Computed values

rVV10+SOC gives VTe2 (space group P-3m1) a net spin moment of 0.4 μB per atom.
SevenNet-0 (machine-learned potential) predicts that Na3Au2I (space group P4/mmm) has a G_H of 9.01 GPa, a Hill-averaged Young's modulus of 23.90 GPa, a c11 of 43.42 GPa, a c12 of 11.65 GPa, a c13 of 14.37 GPa and a c33 of 37.84 GPa.
HSE06 predicts that SrSiF6 (space group R-3) has a calculated E_g of 9.3 eV.
r2SCAN predicts that tetragonal ordered Mg0.5Cd0.5S (space group I-42d, No. 122) has a cell volume per atom of 24 A^3/atom.
rVV10 gives monoclinic Ga4Sn3GeSe4 (space group Cm, No. 8) an enthalpy of formation of -0.2 eV atom⁻¹.
vdW-DF2 gives rhombohedral KLi2As (space group R-3m, No. 166) a c13 of 0.41 GPa, a c33 of 31.70 GPa, a c44 of 5.08 GPa and a ν (Hill average) of 0.219.
r2SCAN gives scheelite-type CaMoO4 a calculated E_g of 3.7 eV. When CaMoO4 (I41/a) is measured, the band gap is 3.87 eV (powder, optical band gap).
B3LYP predicts that Na2CaSnSTe3 (space group Cm) (+2% biaxial strain in the (100) plane) has a calculated E_g of 2.1 eV.
LDA predicts that tetragonal CdBe2S3 (space group I-4m2, No. 119) has a G_H of 41.78 GPa, a Hill-averaged Young's modulus of 108.3 GPa, a c11 of 149.6 GPa, a c12 of 37.78 GPa and a c13 of 70.66 GPa.
HSE06 predicts that Cd2Zr2Zn (space group I4/mmm) (remark: doubtful: it includes the strain energy of another functional's geometry) has an enthalpy of formation of -0.2 eV atom⁻¹.
r2SCAN0 predicts that SiS2 (space group I4/mcm) has a cell volume per atom of 18 A^3/atom. Experimentally, SiS2 (I-42d) has a volume of 21.34 Å³/atom (diffraction).
r2SCAN predicts that CrB-type YSi has a room-temperature resistivity of 24 uOhm cm. Experimentally, YSi (Cmcm) has a resistivity of 51 μΩ cm (293 K).
MACE-MPA-0 (machine-learned potential) predicts that YRu2AlSi (space group I4mm) (remark: without LO-TO splitting) has a highest phonon wavenumber at q = 0 (without LO–TO splitting) of 357 cm⁻¹.
r2SCAN predicts that orthorhombic Cs3NbO4 (space group Imm2, No. 44) has a calculated lowest direct band-gap energy E_dir of 4.045 eV.
LDA predicts that MgC2 (space group P42/mnm) (+1% biaxial strain in the (001) plane, other dimensions held) has a calculated E_g of 2.3 eV.
r2SCAN predicts that trigonal In3BN3P (space group P3m1, No. 156) has a lowest zone-center optical phonon frequency (negative if imaginary) of 59.42 cm⁻¹.
r2SCAN gives orthorhombic SiC (space group I2_12_12_1, No. 24) (external pressure of 10 GPa) (remark: without LO-TO splitting) a highest phonon wavenumber at q = 0 (without LO–TO splitting) of 894 cm⁻¹. In the lab, SiC (3-layer polytype, F-43m) at ambient pressure shows a highest zone-centre phonon of 795 cm⁻¹ (Raman).
PBEsol predicts that rhombohedral Sr2Au3Ge (space group R-3m, No. 166) (remark: without LO-TO splitting) has a highest phonon wavenumber at q = 0 (without LO–TO splitting) of 159 cm⁻¹.
r2SCAN-L gives In3AsS2 (space group C2/m) a density of states N(E) averaged over approximately E_F ± 0.4 eV of 0.262 states/eV per atom.
LDA predicts that tetragonal Cu2HgPbTe4 (space group I-42m, No. 121) has a density of states N(E) averaged over approximately E_F ± 0.2 eV of 0.223 states/eV per atom.
HSE06 gives tetragonal La8AgAuAl2 (space group I4/mmm, No. 139) a Debye characteristic temperature from elastic data of 193.1 K.
MACE-MPA-0 (machine-learned potential) predicts that Na3Hg2In3Te8 (space group P-4) (at 1.5 GPa) (remark: without LO-TO splitting) has a highest phonon wavenumber at q = 0 (without LO–TO splitting) of 201 cm⁻¹.
PET-OMAD-S (machine-learned potential) predicts that tetragonal KNaCdSnS4 (space group I-4, No. 82) has a cell volume per atom of 26 A^3/atom.
rev-vdW-DF2 predicts that hexagonal SiSe2 (space group P6_322, No. 182) has a cell volume per atom of 35 A^3/atom. Measurements on SiSe2 (Ibam) find a volume of 28.25 Å³/atom (diffraction).
r2SCAN+D3(BJ)-ATM gives BeMg2ZnTe4 (space group P-42m) a calculated E_g of 2.4 eV.
r2SCAN+D3(BJ) gives Al2Te5 (space group Cmc21) (+2% biaxial strain in the (001) plane, other dimensions held) (remark: without LO-TO splitting) a highest phonon wavenumber at q = 0 (without LO–TO splitting) of 382 cm⁻¹.
PBEsol gives orthorhombic Y2Pt2Au (space group Immm, No. 71) a cell volume per atom of 21 A^3/atom.
r2SCAN+D3(BJ) predicts that monoclinic In2Ga2SeS2Te (space group Cm, No. 8) has an enthalpy of formation of -0.6 eV atom⁻¹.
rSCAN predicts that hexagonal VCoGe (space group P6_3/mmc, No. 194) (remark: doubtful: the average over energy may be far from the value at the Fermi level itself, and can even change the other way) has a density of states N(E) averaged over approximately E_F ± 0.2 eV of 0.988 states/eV per atom.
PBEsol gives tetragonal Ga2AlP2As (space group I-4m2, No. 119) (external pressure of 3 GPa) a cell volume per atom of 20 A^3/atom.
HSE06 predicts that trigonal PbCdS2 (space group P3m1, No. 156) (in the PbCdSe2 lattice) has a calculated lowest direct band-gap energy E_dir of 1.914 eV.
HSE06+D3(BJ) gives HfPt2Se3Te3 (space group P3m1) a calculated E_g of 0.0 eV.